Computed values

ScOI, Br$_{I}$ (2-fold site) in a sheet, 25% Br
functional: HSE
computed widest gap in the density of states around E$_F$: 3.085 eV
computed HOMO-LUMO energy gap ΔE$_{HL}$: 3.085 eV

rhombohedral double perovskite Ba$_2$BiTaO$_6$
functional: HSE
computed widest gap in the density of states around E$_F$: 3.617 eV
computed HOMO-LUMO energy gap ΔE$_{HL}$: 3.617 eV
observed: Ba2BiTaO6 (R-3): band gap 3.2 eV (film, 40 nm, optical absorption)

Pt$_{12}$Ni$_3$Cu in P4/mmm, tetragonal
functional: PBEsol+DMFT
maximum PM-phase persistent d-shell moment: 0.464 Bohr magnetons
maximum instantaneous local moment of a d shell: 1.067 Bohr magnetons

Sc$_4$Au$_3$Sn in R$\bar{3}$m, rhombohedral, Al$_{Sn}$, 1 in 4
functional: optB88-vdW
remark: doubtful: it includes the strain energy of another functional's geometry
substitutional energy: -0.08 eV

CsK$_2$AsO$_4$(100) surface in I$\bar{4}$2m, tetragonal, 12.7 Å film
functional: GGA-PBEsol
computed band gap E$_g$: 3.12 eV

FrPbSb in C2/m, Te substituting for Sb, 1 in 12
functional: GGA-PBEsol
substitutional energy: -0.57 eV

PtPd$_4$Bi, (010)-oriented film, about 8 Å thick (on the ordered crystal's own axes)
functional: HSE12
work function φ: 4.79 eV

InAl$_2$PAs$_2$ in P3m1, trigonal
functional: HSE
computed widest gap in the density of states around E$_F$: 1.648 eV
computed HOMO-LUMO energy gap ΔE$_{HL}$: 1.648 eV

ScSbS3 in P21/m
functional: rev-vdW-DF2
atomic volume: 23.1 Å³/atom

RbKAlF$_5$ in Pmmm, orthorhombic, Tl$_{K}$, 1 in 4
functional: GAM
remark: doubtful: it includes the strain energy of another functional's geometry
substitutional energy: 1.91 eV

LiBa$_5$Nb$_4$O$_{15}$ in R$\bar{3}$m, rhombohedral, F$_{O}$ (site 1 of 3), 1 in 15
functional: HSE
substitutional energy: 0.59 eV

Cu$_2$SnP$_2$(11$\bar{2}$0) surface in P$\bar{3}$m1, trigonal, 3.8 Å film
functional: HSE
work function φ: 4.41 eV